DFT results

* OsPS (P21/c): r2SCAN+rVV10 elastic shear modulus 147 GPa, modulus of elasticity in tension 358 GPa
* (10-12) DyInPt2 surface (P6_3/mmc): PBEsol work function 3.9 eV
* Co2InSn (Fm-3m), (210) surface: r2SCAN γ_surf 0.8 J/m²
* Cu2S2SiTe2Zn (C2), substitutional Sb impurity at the Te site (Sb_Te): the study of a defect (r2SCAN, along one configuration coordinate) acceptor-related photoluminescence bandwidth (room temperature) 0.18 eV
* (310) As2SSc6 surface (C2/m): r2SCAN work function 3.4 eV
* rock-salt HfN: r2SCAN weighted surface energy of the Wulff shape 1.776 J/m², dominant facet family's share of the equilibrium crystal shape (ECS) area 67 %, flatness of the Wulff construction 1, crystal elongation from the Wulff construction 1, 5 nm particle formation energy -1.703 eV/atom
* (11-4) Cl2S2V surface (P-1): r2SCAN+D4 γ_surf 0.2 J/m²
* Cu2SiTe3 (Cc): r2SCANh magnetic moment 0.0 μ_B/atom
* Cd2HgTe3 (Cc): G₀W₀@r2SCAN calculated Eg^QP (G₀W₀) 1.04 eV
* Cd3STe2 (P3m1): r2SCAN+rVV10 calculated lowest direct bandgap 0.55 eV
* As2CdO8Zr (C2/m): r2SCAN+rVV10 electron density-of-states effective mass 0.46 m_e, hole DOS mass 6.48 m_e, closest approach in energy of the next band to the lowest conduction band in the vicinity of the CBM 0.74 eV, effective electron mass mn* in the direction of lowest mass 0.43 m_e, largest principal value of the conduction-band effective mass tensor 0.53 m_e, magnitude of the exchange splitting of the conduction band edge 0.00 eV
* β-AlAu2: r2SCAN bulk modulus 143 GPa
* (01-1) CaGd4O7 surface (P-1): the study of adsorption in HSE06+D4 (starting from r2SCAN's structures) HSE06-D4 adsorption energy of CO -0.34 eV
* (10-11) Cd3GaSbTe3 surface (R3m): r2SCAN+rVV10 γ_surf 0.5 J/m²
* M-type GdO4Ta: r2SCAN crystal elongation from the Wulff construction 1.12, flatness of the Wulff construction 1.44, dominant facet family's share of the equilibrium crystal shape (ECS) area 29 %, weighted surface energy of the Wulff shape 1.09 J/m², 5 nm particle formation energy -3.394 eV/atom, sphericity of the equilibrium crystal shape 0.91
* C49 Si2Ti (Cmcm): r2SCAN crystal elongation from the Wulff construction 1.03, flatness of the Wulff construction 1.06, dominant facet family's share of the equilibrium crystal shape (ECS) area 24 %, weighted surface energy of the Wulff shape 1.69 J/m², 5 nm particle formation energy -0.360 eV/atom, sphericity of the equilibrium crystal shape 0.96
* AlN2Y3 (P6_3/mmc): r2SCAN+rVV10 bulk modulus 111 GPa
* Mg16SiC7 (Fm-3m), start: HSE06, carriers: holes: G₀W₀@HSE06, with spin-orbit coupling where it matters, averaged at 300 K, over all directions average hole effective mass (G0W0) 0.75 m_e
* CuIn5S8 (F-43m): HSE06 calculated lowest direct bandgap 1.17 eV, calculated band gap including spin-orbit coupling 1.08 eV [expt.: CuIn5S8 (alloy, Fd-3m): smallest direct gap = 1.62 eV (300 K, photoresponse edge of a surface barrier), band gap = 1.5 eV (optical gap)]
* Sr2Rh (Fm-3m): r2SCAN elastic shear modulus 12 GPa, modulus of elasticity in tension 33 GPa
* Ni27CdSi26 (Pm-3m): r2SCAN crystal density 6.74 g/cm^3, cohesive energy 4.83 eV/atom, density of states at the Fermi level 0.235 per eV per atom
* Bi4TeY5 (I4/m): r2SCAN+rVV10 elastic shear modulus 38 GPa, modulus of elasticity in tension 95 GPa
* BF3N4S4 (P2_1/c): r2SCAN+rVV10 crystal density 2.27 g/cm^3, energy relative to the most stable decomposition products 334 meV atom⁻¹, cohesive energy 4.06 eV/atom
* SiTe (R3m): HSE06 with spin-orbit coupling where it matters, at 300 K density of states effective mass of holes calculated with the HSE06 hybrid functional 0.44 m_e